Computed values

We ran BLYP on an atomically thin sheet of gallium telluride (GaTe) and found that its valence band maximum below the vacuum level is 4.88 eV.

We ran DFT (LDA) on an atomically thin sheet of BiS3Sb (space group Cm) (2 layers) (remark: doubtful) and found that its valence band maximum below the vacuum level is 5.84 eV.

We ran DFT (LDA) on the (0 1 0) facet of cadmium orthosilicate (Cd2SiO4) (space group Pbam) (14.6 Å film) and found that its valence band maximum below the vacuum level is 5.50 eV.

We ran AM05 on ordered Mg0.5Zn0.5Se(11-20) (space group P3m1) (6.1 Å film) and found that its valence band maximum below the vacuum level is 5.98 eV.

We ran DFT-PBE on a film, in (101) orientation, of lithium magnesium nitride (LiMgN) (about 12 Å thick, with Cu for the outermost Li) and found that its valence band maximum below the vacuum level is 3.49 eV.

We ran DFT-PBEsol on ordered Sc0.5In0.5N(10-10) (space group R-3m) (3.8 Å film) and found that its valence band maximum below the vacuum level is 4.44 eV.

We ran LAK on the (0 0 1) facet of low cristobalite (silica) (8.9 Å film) and found that its valence band maximum below the vacuum level is 8.47 eV. Experiment gives SiO2 (amorphous) an ionisation energy of 9.4 eV.

We ran DFT-PBEsol on Cl3Li2N3NaSc3(0 1 0) (space group Cm) (15.0 Å film) and found that its valence band maximum below the vacuum level is 4.98 eV.

When ordered In0.5Al0.5N(1 0 0) (space group Pna2_1) (8.6 Å film) is calculated with DFT-PBEsol, the valence band maximum below the vacuum level is 5.38 eV.

When AgLiTe(1 1 0) (space group F-43m) (6.9 Å film) is calculated with PBE+D3(BJ), the valence band maximum below the vacuum level is 4.37 eV.

When an atomically thin sheet of I2Li4O (space group I4/mmm) (2 layers) is calculated with PBEsol+D3(BJ), the valence band maximum below the vacuum level is 6.01 eV.

We ran PBE+D3(BJ) on ordered Ga0.5Al0.5Sb(11-20) (space group R3m) (8.7 Å film) and found that its valence band maximum below the vacuum level is 4.67 eV.

We ran optB88-vdW on a sheet of WSSe (space group P-3m1) (5 layers) (remark: doubtful) and found that its valence band maximum below the vacuum level is 4.63 eV.

We ran LAK on a (11-20) film of AlBAs2 (about 9 Å thick ({110} on the underlying cubic axes)) and found that its valence band maximum below the vacuum level is 5.20 eV.

When an atomically thin sheet of 2H-tungsten ditelluride (space group P6_3/mmc) (3 layers) is calculated with rev-vdW-DF2, the valence band maximum below the vacuum level is 4.85 eV.

We ran DFT-PBEsol on the (010) surface of Na2ZnHfO4 (space group C2/m) (7.8 Å film) and found that its valence band maximum below the vacuum level is 4.12 eV.

When an atomically thin sheet of ordered In0.5Ga0.5Se0.5Te0.5 (space group R3m) (2 layers) is calculated with HSE06@PBE (remark: doubtful), the valence band maximum below the vacuum level is 5.93 eV.

When ordered In0.6Al0.4P0.8Sb0.2(0 1 0) (space group Cm) (4.1 Å film) is calculated with HSE06@PBE, the valence band maximum below the vacuum level is 5.90 eV.

We ran HSE06@PBE on ferroelectric lithium tantalate(11-20) (10.3 Å film) and found that its valence band maximum below the vacuum level is 8.01 eV.

When CuSTeZn(11-20) (space group R3m) (7.6 Å film) is calculated with DFT (r2SCAN), the valence band maximum below the vacuum level is 5.42 eV.

When an atomically thin sheet of tin monoxide (SnO) (space group Pmn2_1) (4 layers) is calculated with HSE06@PBE, the valence band maximum below the vacuum level is 5.52 eV. In the lab, SnO (P4/nmm) shows an ionisation energy of 4.65 eV (film, p-type, measured in air, photoelectron spectroscopy in air).

We ran DFT-PBEsol on ordered GaP0.8As0.2(11-20) (space group R3m) (5.8 Å film) and found that its valence band maximum below the vacuum level is 5.32 eV.

When the (1 1 0) facet of sodium iodide (NaI) (space group Fm-3m) (11.3 Å film) is calculated with DFT-PBEsol, the valence band maximum below the vacuum level is 5.55 eV. As measured, NaI (Fm-3m) has an ionisation energy of 7.26 eV (photoelectric threshold).

When the (11-20) surface of YSc2AlN4 (space group R3m) (8.0 Å film) is calculated with DFT-PBE, the valence band maximum below the vacuum level is 3.62 eV.

We ran DFT (LDA) on a film, in (11-20) orientation, of germanium telluride (GeTe) (about 8 Å thick) and found that its valence band maximum below the vacuum level is 5.10 eV.

When an atomically thin sheet of BiGe2Sb3Te8 (space group Cm) (1 layer) is calculated with optB88-vdW (remark: doubtful), the valence band maximum below the vacuum level is 4.67 eV.

When a sheet of BiSbSeTe2 (space group R3m) (2 layers) is calculated with HSEsol (remark: doubtful), the valence band maximum below the vacuum level is 5.10 eV.

We ran PBE+rVV10L on an atomically thin sheet of 3R-tungsten disulfide (space group R3m) (1 layer) and found that its valence band maximum below the vacuum level is 5.73 eV. Experiment gives WS2 (R3m) an ionisation energy of 5.74 eV (film, 1 layer).

When an atomically thin sheet of BiSb3SeTe5 is calculated with DFT-PBEsol, the valence band maximum below the vacuum level is 4.98 eV.

We ran DFT (r2SCAN) on B4N3P(0 1 0) (space group Cm) (6.8 Å film) and found that its valence band maximum below the vacuum level is 5.87 eV.

When half-Heusler GeHfPt(1 1 0) (4.3 Å film) is calculated with DFT-PBEsol, the valence band maximum below the vacuum level is 4.18 eV.

We ran HSE06@PBE on an atomically thin sheet of alpha-tin selenide (space group Pnma) (2 layers) and found that its valence band maximum below the vacuum level is 4.66 eV. In the lab, SnSe (orthorhombic (GeS-type, Pnma)) shows an ionisation energy of 4.92 eV ((100) face, XPS secondary cut-off).